First-principles data

rhombohedral NiHf(BO3)2(01-12) surface (space group R-3)
functional: r2SCAN
molecular H2 adsorption energy (DFT, r2SCAN): -0.17 eV

hexagonal BaTh10MgP12 (space group P6_3/mmc)
functional: r2SCAN
E_surf for the lowest-energy termination of the most easily formed face: 0.81 J m-2
work function of the most stable termination of the lowest-energy surface: 3.23 eV

Sb2O3 (space group P21/c)
functional: r2SCAN+rVV10
ρ_calc: 5.60 g/cm³
energy above the convex hull of competing phases: 21 meV atom⁻¹
E_coh per atom: 4.22 eV atom⁻¹
observed: Sb2O3 (phase not stated): density 5.67 g/cm³ (293 K), cohesive energy 4.0547 eV per atom (0 K)

MgCdSe2 (space group P-4m2), (112) surface
functional: r2SCAN+rVV10
ionization potential: 6.29 eV

Ca4YO4N (space group I4/m)
functional: r2SCAN
heat of formation: -2.92 eV atom⁻¹

rhombohedral ZnSnP2(0001) surface (space group R-3m)
functional: r2SCAN+rVV10
specific surface energy: 0.42 J m-2

tetragonal SmTc2Si2(001) surface (space group I4/mmm), differently terminated
functional: r2SCAN
specific surface energy: 1.64 J m-2

Ti2N (space group Fd-3m)
functional: r2SCAN
mean atomic volume: 12.3 Å3/atom
observed: Ti2N (I41/amd): volume 12.58 Å³/atom (diffraction)

orthorhombic Sc3O4F (space group Pnma)
functional: HSE06
computed electronic band gap: 6.50 eV

orthorhombic Ti2BiO (space group Cmcm)
functional: r2SCAN
remark: the magnetic order is undecided
largest site-resolved magnetic moment: 0.54 Bohr magnetons
magnetic polarization J: 0.15 T
absolute value of the spin polarization at E_F: 12 %
ferromagnetic stabilization energy relative to the lowest competing magnetic order: 0.0 meV per magnetic atom

SnGeO3 (space group R-3c)
functional: r2SCAN
computed electronic band gap: 2.75 eV

pyrochlore Lu2Ti2O7
functional: r2SCAN
ρ_calc: 7.41 g/cm³
energy above the convex hull of competing phases: 19 meV atom⁻¹
E_coh per atom: 7.04 eV atom⁻¹
observed: density 7290 kg/m³